ZrMo2O8 (C2/m)
functional: HSE12
calculated E_g (direct): 4.936 eV

yttrium mononitride (P6_3/mmc)
functional: r²SCAN
ΔE_f: -1.9 eV/atom
measured: YN (cubic, Fm-3m): formation enthalpy = -299.2 kJ/mol (298 K)

In2AuAlSb2P2 (P1)
functional: r²SCAN
calculated energy band gap: 0.8 eV

Mo4B2SnGe (P-6m2)
functional: GGA-PBEsol
remark: without LO-TO splitting
highest optical phonon frequency at Γ: 656 cm^-1

HfRuSi (Pnma)
functional: GGA-PBEsol
bulk modulus B: 209 GPa

Mg2LuNbO6 (R3)
functional: GGA-PBEsol
remark: doubtful
reciprocal of the direction-averaged inverse hole effective mass: 1.911 m_e

Mg2CoSn (P63/mmc), +1% uniaxial strain along [11-20]
functional: r²SCAN
atomic volume: 18 Å^3/atom

BaInSiF (P4/nmm)
functional: GGA-PBEsol
D(E) averaged from about 0.2 eV below to about 0.2 eV above E_F: 0.119 states/eV per atom
Voigt–Reuss–Hill shear modulus: 20.50 GPa
Young's modulus (Voigt–Reuss–Hill average): 53.59 GPa
C11: 88.53 GPa
C12: 41.68 GPa
C13: 29.58 GPa

MgCd2STe2 (P3m1)
functional: HSE
lattice constant a: 7.675 Å
length of lattice vector b: 4.432 Å
unit cell dimension c: 10.95 Å
theoretical density: 4.785 g/cc
average nearest-neighbour interatomic distance: 2.680 Å
mean interatomic distance between sulfur and its 4 nearest neighbouring atoms: 2.602 Å

Ta3W2Ti (P4/mmm)
functional: r²SCAN
D(E) averaged from about 0.2 eV below to about 0.2 eV above E_F: 1.080 states/eV per atom
intraband plasma frequency ω_p (isotropic average): 5.875 eV
ħω_p,ab: 6.637 eV
c-axis Drude plasma frequency: 3.929 eV
mean ρ_0 × λ over crystal directions: 6.995 10⁻¹⁶ Ω m²
basal-plane ρλ: 5.399 10⁻¹⁶ Ω m²

MnFeInGa (Pmmm), (010) in-plane biaxial strain of -2%
functional: HSE
lowest zone-centre optic mode frequency (negative when imaginary): 94.96 cm^-1

calcium zirconium oxide (R-3c)
functional: MACE-MPA-0+D3(BJ) (machine-learned potential)
ΔE_f: -3.5 eV/atom
measured: CaZrO3 (Pnma): formation enthalpy = -1767 kJ/mol, or -3.662 eV/atom (298 K, Kubaschewski's thermochemical tables)

PbO2 (Pnnm)
functional: MACE-MPA-0 (machine-learned potential)
atomic volume: 15 Å^3/atom
measured: PbO2 (P42/mnm): volume = 13.88 Å³/atom (diffraction)

TaNi6Si4 (P-6m2)
functional: r2SCAN+rVV10
atomic volume: 12 Å^3/atom

PrMn2SiGe (Cmcm)
functional: MACE-MPA-0 (machine-learned potential)
Voigt–Reuss–Hill shear modulus: 58.41 GPa
Young's modulus (Voigt–Reuss–Hill average): 143.1 GPa
highest zone-center phonon frequency of the computed cell: 315.7 cm^-1
mixing enthalpy with respect to I4/mmm PrMn2Si2 and I4/mmm PrMn2Ge2: 3.296 meV per atom
Poisson's ratio (Voigt–Reuss–Hill average): 0.225
isotropic aggregate V_P: 4.985 km/s

AuZn5 (P-62m), (0001) in-plane biaxial strain of -0.5%
functional: r2SCAN+rVV10
atomic volume: 14 Å^3/atom

IrPtGe (P-62m)
functional: GGA-PBEsol
D(E) averaged from about 0.2 eV below to about 0.2 eV above E_F: 0.807 states/eV per atom

L10 InMg
functional: HSE
ΔE_f: -0.1 eV/atom

NiCu2Al (I4/mmm)
functional: MACE-MPA-0 (machine-learned potential)
atomic volume: 12 Å^3/atom

SnGe5 (Imm2), +3% biaxial strain in the (010) plane
functional: HSE
remark: doubtful
calculated energy band gap: 0.2 eV

TiV3C4 (Pmm2)
functional: r²SCAN
atomic volume: 12 Å^3/atom

Al3As2Bi (Imm2), at the lattice parameters of Al3As2Sb
functional: r²SCAN
calculated E_g (direct): 0.937 eV

Rb2GeClBr3 (Immm)
functional: GGA-PBEsol
calculated E_g (direct): 1.070 eV

ZrRuAuZn (Pmmm)
functional: r²SCAN
theoretical density: 11.59 g/cc
average nearest-neighbour interatomic distance: 2.718 Å
lattice constant a: 3.728 Å
length of lattice vector b: 3.957 Å
unit cell dimension c: 4.417 Å
mean bond length between the Au site and its 14 nearest neighbours: 2.982 Å

BaLa2Hg3 (P4/mmm), at the lattice parameters of CaLa2Hg3
functional: r²SCAN
D(E) averaged from about 0.2 eV below to about 0.2 eV above E_F: 0.926 states/eV per atom

Co3Al (I4/mmm)
functional: HSE
remark: doubtful
atomic volume: 12 Å^3/atom

Sn2SiC (P3m1), +2% uniaxial strain parallel to [0001]
functional: DFT-LDA
atomic volume: 20 Å^3/atom

Cu2SnTe3 (Imm2), (010) in-plane biaxial strain of +3%
functional: PET-OMAD-S (machine-learned potential)
atomic volume: 29 Å^3/atom

In2GaAl2N5 (R3m), +2% uniaxial strain along [1-100]
functional: r²SCAN
atomic volume: 13 Å^3/atom

MgBeZnSe3 (P3m1)
functional: HSE
calculated energy band gap: 3.2 eV

MgGeTe2 (R-3m)
functional: GGA-PBEsol
Voigt–Reuss–Hill shear modulus: 31.15 GPa
Young's modulus (Voigt–Reuss–Hill average): 78.15 GPa
C11: 96.38 GPa
C12: 27.06 GPa
C13: 37.52 GPa

Sr4Ti3O10 (I4/mmm)
functional: HSE
calculated energy band gap: 3.3 eV
measured: Sr4Ti3O10 (I4/mmm): band gap = 3.39 eV (film, 49.3 nm, in the basal plane, ellipsometry and reflectivity)